Computed values

formula  space group  measured  method  atomic volume [Å^3/atom]
BaTaO3  Pm-3m  -  r2SCAN  14
Hf4ZrN4  I4/m  -  r2SCAN  13
Y3Pd2  P4/mbm  -  r²SCAN+rVV10  24
Y2O2(O2)  C2/m  Y2O2(O2) (P21/c): volume = 17.16 Å³/atom (diffraction)  PBE0  13
ZrSb  Cmcm  -  vdW-DF-cx  23
KBaCu2Te4  I4mm  -  PBEsol  28
ZrSiPo  P4/nmm  -  rev-vdW-DF2  24
Sc7Al3  Immm  -  r2SCAN  22
Sr2Ga6O11  Pnnm  -  r2SCAN  13
LaMg12  I4/mmm  -  r2SCAN  24
nitratine (NaNO3)  -  volume = 12.48 Å³/atom (293 K, diffraction)  r²SCAN+rVV10  12
ZrFeIr  Imma  -  r2SCAN  16
Sm3GaO6  Cmc21  volume = 14.28 Å³/atom (diffraction)  r²SCAN+rVV10  14
P2S3  P21/c  -  HSE06+D3  21
AgCuHgSnS4  I-4  -  r2SCAN  23
CuAu-I-type MnIr  -  volume = 13.53 Å³/atom (diffraction)  r2SCAN  14
YTiB4  P6/mmm  -  r2SCAN  10
SrPtZn4  P-6m2  -  r2SCAN  18
TiVGeC  P63mc  -  r2SCAN  12
Sr4BiAsO  I4mm  -  r²SCAN+rVV10  30
PbDy2Te4  P2/m  -  HSE06  36
SmMnSi  P4/nmm  -  r²SCAN+rVV10  20
La2Pt8As  Amm2  -  r2SCAN  19
Rb3Ga2As2  R-3m  -  vdW-DF-cx  38